rutile nickel fluoride (P4$_2$/mnm, No. 136) / DFT-PBEsol / lowest optical phonon at the zone centre (negative if imaginary): 67.18 cm⁻¹
WMo3Te8 (Imm2), -1% biaxial strain in the (010) plane / r²SCAN+rVV10 / calculated smallest direct gap: 0.974 eV
Cu2ZnGeSe4 (I-4), -4.5% biaxial strain in the (100) plane / DFT (LDA) / volume: 19.9 Å³/atom; vs experiment: unstrained Cu2ZnGeSe4 (I-42m): volume 21.73 Å³/atom (diffraction)
Co$_3$Pd (Imm2, No. 44), ferromagnetic (100) planes stacked antiferromagnetically / DFT-PBEsol / density of states within about 0.4 eV of the Fermi level: 1.944 states/eV per atom / largest spin moment on one atom: 1.624 μB / energy relative to the ferromagnetic start: 259.1 meV per Co atom